Simulation summary

According to DFT-LDA, a free-standing 2D crystal of VSnSe4 (vanadium tin selenide) (uniaxially strained by +2% along a shortest lattice vector, transverse dimensions unchanged) (remark: doubtful) has a largest spin moment on one atom of 0.001 μB. According to PET-OMat-S+D3(BJ) (machine-learned potential), Al2PCl2Br [P2/m] (+3% shear strain between [001] and [010]) has an energy relative to the unstrained cell of 0.657 meV/atom and a shear stress of 0.263 GPa. At the SevenNet-l3i5 (machine-learned potential) level, W2CuAl5 [P4/mmm] (+0.8% uniaxial strain along [100]) shows an energy relative to the unstrained cell of -0.079 meV/atom and a uniaxial stress, positive in tension of -0.210 GPa. According to DFT-LDA, AlAs (aluminum arsenide) has a volume of 22 Å³ per atom. As measured, AlAs (F-43m) has a volume of 22.67 Å³/atom (diffraction). At the DFT (PBEsol) level, Sc4InN5 (scandium indium nitride) [C2/m] (under uniaxial strain of -0.8% in the [001] direction) shows a lattice constant a of 10.54 Å, a lattice constant b of 3.202 Å, a lattice constant c of 7.738 Å, a density of 5.303 g/cm³, a mean distance to the nearest neighbour of 2.208 Å and a shortest distance from In to its first shell of neighbours of 2.307 Å. According to DFT (PBEsol), ZrN (zirconium nitride) [P63/mmc] (input structure in space group P-3m1) has a density of 7.404 g/cm³, a mean distance to the nearest neighbour of 2.278 Å, a lattice constant a of 3.165 Å, a lattice constant c of 5.441 Å and a shortest distance from Zr to another atom of 2.278 Å. Measurements on ZrN (Fm-3m) find a density of 7.35 g/cm³ (theoretical full density). According to DFT (PBE), LaLuO3 [P3m1] has a lattice constant a of 3.764 Å, a lattice constant c of 5.996 Å, a density of 8.168 g/cm³ and a longest distance from O to its first shell of neighbours of 3.125 Å. At the DFT (PBE) level, GeSiO4 [Cmmm] (applied [010]–[100] shear of +1.5%) (remark: without LO-TO splitting) shows a highest zone-center phonon frequency of 845 cm⁻¹. According to DFT (PBEsol), Zr4HfS10 (zirconium hafnium sulfide) [Immm] has a calculated band gap of 0.0 eV. According to MACE-MPA-0 (machine-learned potential), half-Heusler MnNiSb [F-43m] has a volume of 17 Å³ per atom. In experiments on it, the volume is 17.23 Å³/atom (diffraction). According to DFT (PBE), the Ru-Fe-Ni compound RuFe2Ni [P4/mmm] (cell parameters taken from RuFe2Pt) (remark: doubtful: it relaxed to a cell whose proportions differ from the given one's by over 8%) has a net magnetic moment of 1.9 μB per atom. According to GFN1-xTB (tight binding), WMoS2Se2 [P-6m2] (under uniaxial strain of -0.75% in the [1-100] direction) has a volume of 18 Å³ per atom. According to DFT (PBEsol), the Fe-Co-Pd compound Fe2CoPd5 [P4/mmm] (ε_biax = +1.5% in the (100) plane) has a calculated band gap of 0.0 eV. According to DFT (PBEsol), BaZrAl4Ge4 (barium zirconium aluminum germanide) [P2/m] has a calculated band gap of 0.0 eV. According to SevenNet-l3i5 (machine-learned potential), L11 NiCu [R-3m] has an energy relative to the P-6m2 structure of -4.99 meV/atom. According to HSE06@PBE, a free-standing 2D crystal of SnSSe (-2% in-plane biaxial strain) has a calculated band gap of 1.5 eV. At the DFT (PBEsol) level, 2H-CuScO2 [P63/mmc] (-2% biaxial strain in the (0001) plane) shows a lattice constant a of 3.135 Å, a lattice constant c of 11.43 Å, a density of 4.794 g/cm³, a mean distance to the nearest neighbour of 1.886 Å, a shortest distance from Sc to its first shell of neighbours of 2.087 Å and a longest distance from Sc to its first shell of neighbours of 2.087 Å. In experiments on unstrained CuScO2 (P63/mmc), a = 3.218, c = 11.405 Å (250 K, diffraction). According to DFT (PBEsol), tetragonal BaTiO3 [P4mm] (under uniaxial strain of -3% in the [001] direction) has a calculated band gap of 1.7 eV. As measured, unstrained BaTiO3 (tetragonal, P4mm) has a band gap of 3.3 eV. At the DFT (PBEsol) level, CuGa2Al3O8 (copper gallium aluminum oxide) [Cm] (applied [001]–[010] shear of +3.38%) shows a mean distance to the nearest neighbour of 1.827 Å, a shortest distance from Ga to its first shell of neighbours of 1.801 Å and a longest distance from Ga to its first shell of neighbours of 1.890 Å. At the PET-MAD-S 1.6 (machine-learned potential) level, Ti2Pt3Se10 (titanium platinum selenide) [P-3m1] (remark: doubtful: it includes the strain energy of another functional's geometry) shows a formation energy of -0.8 eV per atom. According to DFT (PBEsol), HfTiN2 (hafnium titanium nitride) [P4/mmm] (cell parameters taken from HfZrN2) has an elastic constant C13 of 80.60 GPa, an elastic constant C33 of 387.9 GPa, an elastic constant C44 of 128.2 GPa, a Poisson's ratio (Hill average) of 0.195, a longitudinal speed of sound in a polycrystal of 6.357 km/s and a transverse speed of sound in a polycrystal of 3.914 km/s. At the DFT (r2SCAN) level, the La-Rh compound La7Rh3 [P63mc] shows a formation energy of -0.6 eV per atom. At the PBE+U level, KFe2F6 (potassium iron fluoride) [C2/c] shows a largest spin moment on one atom of 4.410 μB. At the rSCAN level, the Co-Pt-Ni compound Co3Pt2Ni3 [P-4m2] (ε_biax = +0.8% in the (001) plane) shows a density of states within about 0.2 eV of the Fermi level of 0.746 states/eV per atom, a spin polarisation near the Fermi level of -60.47 %, a largest spin moment on one atom of 2.108 μB, an energy relative to the unstrained cell of 1.065 meV/atom and a mean in-plane stress, positive in tension of 1.981 GPa.